Compound & Symmetry & System & Theory & Remark & Result & lab value \\
\hline
rhombohedral Bi & R-3m & - & PW91 & doubtful & N(E) within ~0.2 eV of E_F 0.073 states/eV per atom & - \\
Mg2HgZnO4 & P4mm & - & r2SCAN & doubtful & N(E) within ~0.2 eV of E_F 0.024 states/eV per atom & - \\
Pt2Mo-type Ni2V & - & (010)-plane biaxial strain: -0.75% & PBE & - & N(E) within ~0.2 eV of E_F 0.834 states/eV per atom; ⟨v_F⟩ 3.610 10⁵ m/s & - \\
tetragonal strontium digermanide & #139 & - & PBE & - & N(E) within ~0.2 eV of E_F 0.503 states/eV per atom; ⟨v_F⟩ 4.837 10⁵ m/s; elastic modulus C11 38.61 GPa; elastic modulus C12 16.98 GPa; elastic modulus C13 -0.15 GPa; elastic modulus C33 121.4 GPa & - \\
monoclinic In3Ag2 & #12 & pressurized to 2 GPa & LDA & doubtful: the k-mesh, or the interpolation on it, may be too coarse & N(E) within ~0.2 eV of E_F 0.352 states/eV per atom & - \\
TaWSe4 & P-6m2 & +1.5% biaxial strain in the (0001) plane, other dimensions held & rev-vdW-DF2 & - & N(E) within ~0.2 eV of E_F 0.438 states/eV per atom; ΔE vs. the undeformed cell 6.083 meV per atom; half-trace of the in-plane stress tensor (compression negative) 3.061 GPa & - \\
hexagonal FeScGe & #189 & -0.8% uniaxial deformation along [0001] & PBE & - & N(E) within ~0.2 eV of E_F 1.030 states/eV per atom; near-E_F spin polarization -50.03 %; largest atomic spin magnetic moment 1.928 μ_B; ΔE vs. the undeformed cell 0.453 meV per atom; σ (uniaxial, tension positive) -0.867 GPa & unstrained FeScGe (hexagonal Fe2P-type, P-62m): ordered moment 0.53 μB (single crystal, for Fe, 4 K, single-crystal neutron diffraction) \\
orthorhombic FeCrB2 & #26 & - & PBEsol & - & N(E) within ~0.2 eV of E_F 0.741 states/eV per atom; near-E_F spin polarization -10.60 %; largest atomic spin magnetic moment 1.409 μ_B & - \\
monoclinic NiPd2PtSi4 & #6 & (010)-plane biaxial strain: -1% & PBEsol & - & N(E) within ~0.2 eV of E_F 0.256 states/eV per atom; ΔE vs. the undeformed cell 1.675 meV per atom; half-trace of the in-plane stress tensor (compression negative) -1.901 GPa & - \\
tetragonal MoReO6 & #123 & same cell size and shape as CrMoO6 & PBEsol & - & N(E) within ~0.2 eV of E_F 0.146 states/eV per atom & - \\
trigonal ordered Sn0.5Ge0.5Se2 & #164 & - & vdW-DF-C09 & doubtful & N(E) within ~0.2 eV of E_F 0.202 states/eV per atom & - \\
orthorhombic Ni2OSI2 & #25 & same cell size and shape as Ni2OSBr2 & revTPSS & - & N(E) within ~0.2 eV of E_F 0.586 states/eV per atom & - \\
orthorhombic MoWTiTa & #59 & -1.5% uniaxial deformation along [100] & r2SCAN & - & N(E) within ~0.2 eV of E_F 0.954 states/eV per atom; ΔE vs. the undeformed cell 2.569 meV per atom; σ (uniaxial, tension positive) -3.226 GPa & - \\
tetragonal AlCoRuNb & #99 & (001)-plane biaxial strain: -2.4% & r2SCAN & - & N(E) within ~0.2 eV of E_F 0.859 states/eV per atom; ⟨v_F⟩ 2.740 10⁵ m/s; half-trace of the in-plane stress tensor (compression negative) -6.889 GPa & - \\
trigonal CrTa2C3 & #164 & - & WC & - & N(E) within ~0.2 eV of E_F 0.384 states/eV per atom; near-E_F spin polarization 19.65 %; largest atomic spin magnetic moment 1.619 μ_B & - \\
tetragonal ordered TiTa0.5Nb0.5Ru2 & #123 & - & PBE & - & N(E) within ~0.2 eV of E_F 0.734 states/eV per atom & - \\
monoclinic ReMoS2Se2 & #8 & - & optB88-vdW & - & N(E) within ~0.2 eV of E_F 0.414 states/eV per atom & - \\
orthorhombic VRuO4 & #65 & pressurized to 5 GPa & PBEsol & - & N(E) within ~0.2 eV of E_F 0.581 states/eV per atom & - \\
MoReTe4 & Cm & - & r2SCAN+D3(BJ) & - & N(E) within ~0.2 eV of E_F 0.383 states/eV per atom & - \\
rhombohedral GeSiCSn & #160 & - & rev-vdW-DF2 & - & N(E) within ~0.2 eV of E_F 0.375 states/eV per atom; ⟨v_F⟩ 8.071 10⁵ m/s & - \\
orthorhombic MoW2Nb & #44 & - & PBE & - & N(E) within ~0.2 eV of E_F 0.425 states/eV per atom & - \\
FeB-type titanium monosilicide & - & (001)-plane biaxial strain: -2.25% & optB88-vdW & - & N(E) within ~0.2 eV of E_F 0.319 states/eV per atom & - \\
cubic BiCrSrBaO6 & #216 & - & LAK & - & N(E) within ~0.2 eV of E_F 0.638 states/eV per atom; near-E_F spin polarization 86.61 %; largest atomic spin magnetic moment 1.509 μ_B & - \\
tetragonal Cr2ThSi2 & #139 & (001)-plane biaxial strain: +1% & PBEsol & - & N(E) within ~0.2 eV of E_F 0.791 states/eV per atom; largest atomic spin magnetic moment 2.087 μ_B; ΔE vs. the undeformed cell 1.178 meV per atom; half-trace of the in-plane stress tensor (compression negative) 1.628 GPa & Cr2ThSi2 (I4/mmm): ordered moment 1.2 μB (for Cr, give or take 0.15, at 1.5 K, by neutron diffraction, on a powder) \\
hexagonal BiPb2 & #191 & - & r2SCAN & doubtful & N(E) within ~0.2 eV of E_F 0.670 states/eV per atom; ⟨v_F⟩ 9.622 10⁵ m/s & - \\
Ga2Se2Te & - & sheet & r2SCAN & - & N(E) within ~0.2 eV of E_F 0.244 states/eV per atom & - \\
orthorhombic Ru3PtGe2Si2 & #38 & - & PBEsol & - & N(E) within ~0.2 eV of E_F 0.446 states/eV per atom & - \\
rhombohedral IrRu & #166 & [0001]–[1-100] shear strain: +3.6% & WC & - & N(E) within ~0.2 eV of E_F 0.914 states/eV per atom; ⟨v_F⟩ 6.934 10⁵ m/s; ΔE vs. the undeformed cell 12.34 meV per atom; shear stress σ_s 7.792 GPa & - \\
CsCl-type BiTh & - & same cell size and shape as ThSb & PBEsol & - & N(E) within ~0.2 eV of E_F 0.974 states/eV per atom; ⟨v_F⟩ 4.118 10⁵ m/s & - \\
TiCoCuAg & P4mm & - & PBEsol & - & N(E) within ~0.2 eV of E_F 0.888 states/eV per atom; orientationally averaged unscreened plasma frequency 3.728 eV; in-plane Drude plasma frequency 4.089 eV; unscreened plasma frequency along c 2.871 eV; mean ρ_0 × λ over crystal directions 11.36 10⁻¹⁶ Ω m²; product of resistivity and electron mean free path in the ab plane 9.635 10⁻¹⁶ Ω m² & - \\
orthorhombic MnTaB2 & #38 & (010)-plane biaxial strain: +0.75% & r2SCAN & - & N(E) within ~0.2 eV of E_F 0.259 states/eV per atom; ⟨v_F⟩ 4.099 10⁵ m/s; near-E_F spin polarization 18.12 %; largest atomic spin magnetic moment 2.411 μ_B & - \\
cubic tin telluride & #225 & same cell size and shape as GeTe & WC & doubtful & N(E) within ~0.2 eV of E_F 0.070 states/eV per atom & - \\